Computed values

* CrFe15P64 (chromium iron phosphide) (C2), pH: 7: a Pourbaix diagram (r2SCAN, with tabulated energies of ions and oxides) driving force to decompose in water at pH 7 and 1.23 V 7.49 eV per atom, share of its atoms other than O and H that dissolve or leave as gas at pH 7 and 1.23 V 81 %, volume of the solids with oxygen that it turns into at pH 7 and 1.23 V, over its own 0.3
* SrInP (strontium indium phosphide) (P4/nmm): r2SCAN+rVV10 volume 28.6 Å³ per atom